## Li2NiTiO4 (P2/c)
r²SCAN+U results
largest atom-resolved magnetic moment: 1.69 μ_B
magnetization: 0.00 T
FM stabilisation energy against the most favourable competing order: -4 meV per magnetic atom

## ScZrCo (Fmmm, no. 69)
r²SCAN results
largest atom-resolved magnetic moment: 0.84 μ_B
magnetization: 0.00 T
absolute value of the spin polarization at EF: 0.0 %
FM stabilisation energy against the most favourable competing order: -26 meV per magnetic atom

## Ag₂MnCl₄ (Cmmm, no. 65)
HSE06+D3 results
largest atom-resolved magnetic moment: 4.51 μ_B
magnetization: 0.00 T
FM stabilisation energy against the most favourable competing order: -1 meV per magnetic atom

## YCl₂ (C2/m, no. 12)
r²SCAN+D4 results
remark: the magnetic order is undecided
largest atom-resolved magnetic moment: 0.16 μ_B
magnetization: 0.03 T
absolute value of the spin polarization at EF: 41 %
FM stabilisation energy against the most favourable competing order: 0.2 meV per magnetic atom

## CaMn₂Sb₂ (P3̄m1, no. 164)
r²SCAN results
largest atom-resolved magnetic moment: 4.24 μ_B
magnetization: 0.00 T
FM stabilisation energy against the most favourable competing order: -235 meV per magnetic atom
experiment: ordered moment = 3.4 μB (for Mn, neutron diffraction)

## La2Ge (I4/mcm)
PBE results
largest atom-resolved magnetic moment: 0.20 μ_B
magnetization: 0.13 T
absolute value of the spin polarization at EF: 16 %
FM stabilisation energy against the most favourable competing order: -1 meV per magnetic atom

## LiLa₄Y (P6₃/mmc, no. 194)
r²SCAN results
largest atom-resolved magnetic moment: 0.48 μ_B
magnetization: 0.00 T
absolute value of the spin polarization at EF: 0.0 %
FM stabilisation energy against the most favourable competing order: -121.2 meV per magnetic atom

## Y₂IrH₂ (I4/mmm, no. 139)
r²SCAN results
remark: the magnetic order is undecided
largest atom-resolved magnetic moment: 0.17 μ_B
magnetization: 0.01 T
absolute value of the spin polarization at EF: 23 %
FM stabilisation energy against the most favourable competing order: 0.0 meV per magnetic atom

## Li₂MoF₅ (C2/m, no. 12)
r²SCAN+U results
largest atom-resolved magnetic moment: 1.70 μ_B
magnetization: 0.00 T
FM stabilisation energy against the most favourable competing order: -54 meV per magnetic atom

## NaCu₂S₂ (R3̄m, no. 166)
r²SCAN+rVV10 results
largest atom-resolved magnetic moment: 0.06 μ_B
magnetization: 0.02 T
absolute value of the spin polarization at EF: 7 %
FM stabilisation energy against the most favourable competing order: 1 meV per magnetic atom

## Na2TiNiH6 (P4/mmm)
r²SCAN+rVV10 results
remark: the magnetic order is undecided
largest atom-resolved magnetic moment: 0.37 μ_B
magnetization: 0.08 T
absolute value of the spin polarization at EF: 14 %
FM stabilisation energy against the most favourable competing order: 2 meV per magnetic atom

## LaTcSiH (P4/nmm, no. 129)
r²SCAN results
remark: the magnetic order is undecided
largest atom-resolved magnetic moment: 0.81 μ_B
magnetization: 0.16 T
absolute value of the spin polarization at EF: 5 %
FM stabilisation energy against the most favourable competing order: 1.7 meV per magnetic atom